Simulation summary

With PBE0, we obtain for SnGeS3 [P21/c] (on the r2SCAN+rVV10 structure) a calculated VBM–CBM gap of 2.8 eV. When SnGeS3 (P21/c) is measured, the band gap is 2.23 eV.
Calculations on B3 Ba6 S12 Sb1 [P2_1/c] with r2SCANh yield a calculated VBM–CBM gap of 3.4 eV.
With PBE0, we obtain for pyrite-type osmium diselenide a cell volume per atom of 17 Å^3/atom. In experiments on it, the volume is 17.52 Å³/atom (diffraction).
Calculations on C15 HfCo2 [Fd-3m] with BLYP yield a net magnetic moment μ of 0.4 μB/atom.
With BEEF-vdW, we obtain for Ag1 Gd1 Ge1 [P-62m] a formation energy from the elements of -0.6 eV per atom.
With DD-r2SCANH, we obtain for perovskite holmium orthocobaltite (on the r2SCAN+U structure) (remark: 4f levels left out) a calculated smallest direct gap of 2.85 eV.
With r2SCAN+rVV10, we obtain for rhodium triantimonide [Im-3] a bulk modulus K of 102 GPa. Experimentally, RhSb3 (Im-3) has a bulk modulus of 95 GPa (skutterudite, powder, 298 K, Birch fit below 10 GPa, B0' fixed at 6, high-pressure XRD).
With DFT-LDA, we obtain for columbite magnesium metaniobate a formation energy from the elements of -3.1 eV per atom. Measurements on MgNb2O6 (Pbcn) find a formation enthalpy of -2576 kJ/mol (powder, DSC heat of reaction of MgO with Nb2O5).